First-principles data

tetragonal InBN2 (space group P-4m2) (+3% uniaxial strain along [001]) was studied in WC, where its calculated smallest valence-to-conduction band gap at the same k-point equals 0.541 eV.

Within PBEsol, monoclinic Mg4ZnCdS6 (space group C2/m) (at 20 GPa) is found to have a lowest optical-branch frequency at the BZ center (negative for an imaginary mode) of 87.62 cm^-1, a direction-averaged optical dielectric constant of 6.721 and an isotropically averaged refractive index n(λ → ∞) of 2.592.

Within HSE06+D3(BJ), monoclinic SOBr2 (space group P2_1/m) is found to have a bulk modulus B of 8 GPa.

rhombohedral TaV2C2 (space group R-3m) was studied in r2SCAN, where its c-axis resistivity scaling figure of merit (ρ0λ) equals 9.867 10⁻¹⁶ Ω m².

Within PBEsol, InAl4PSb4 (space group I-4) is found to have an atomic volume of 28.0 Å³ per atom.

Within PBE0, monoclinic TaNb3N4O4 (space group Cm) is found to have a calculated smallest valence-to-conduction band gap at the same k-point of 3.848 eV.

Within PBEsol+DMFT, Zr2NbN3 (space group Immm) is found to have a largest screened d-shell local moment in the paramagnetic phase of 0.130 Bohr magnetons, a max. instantaneous d moment of 1.613 Bohr magnetons and a mass enhancement factor of 1.071.

hexagonal YTeH (space group P-6m2) (-3.6% uniaxial strain along [0001]) was studied in PBEsol, where its strain energy equals 10.85 meV/atom and its uniaxial stress (tension positive) equals -5.116 GPa.

Within HSEsol, tetragonal C2HgN2 (space group I-42d) (at 1.5 GPa) is found to have a calculated smallest valence-to-conduction band gap at the same k-point of 6.101 eV.

Within r2SCAN, orthorhombic AgPdSn (space group Pmc2_1) (on the lattice of AgInSn) (remark: doubtful: a control may not isolate what it is meant to, or may not be quite as described) is found to have a density of states within about 0.4 eV of the Fermi energy of 0.440 states/eV per atom, an orientationally averaged unscreened plasma frequency of 5.093 eV and a (ρλ)_avg over directions of 13.74 10⁻¹⁶ Ω m².

Within r²SCAN+D3(BJ), tungstenite (WS2) (space group P6_3/mmc) (+0.75% biaxial strain in the (0001) plane) is found to have an a of 3.193 Å, a lattice parameter c of 12.36 Å, a density of 7.546 g/cm3, an average nearest-neighbor distance ⟨dNN⟩ of 2.410 Å, a minimum first-shell distance around S of 2.410 Å and a longest S bond length in the first coordination shell of 2.410 Å. Experiment gives unstrained WS2 (2H, P63/mmc) a = 3.153, c = 12.323 Å (X-ray diffraction). Experiment gives unstrained WS2 (tungstenite, hexagonal, P63/mmc) a density of 7.5 g/cm³ (283 K).

Within PET-OMAD-S (machine-learned potential), wurtzite InN (space group P63mc) (+4.5% shear strain between [1-100] and [0001]) is found to have a strain energy of 4.365 meV/atom and a shear stress of 2.009 GPa.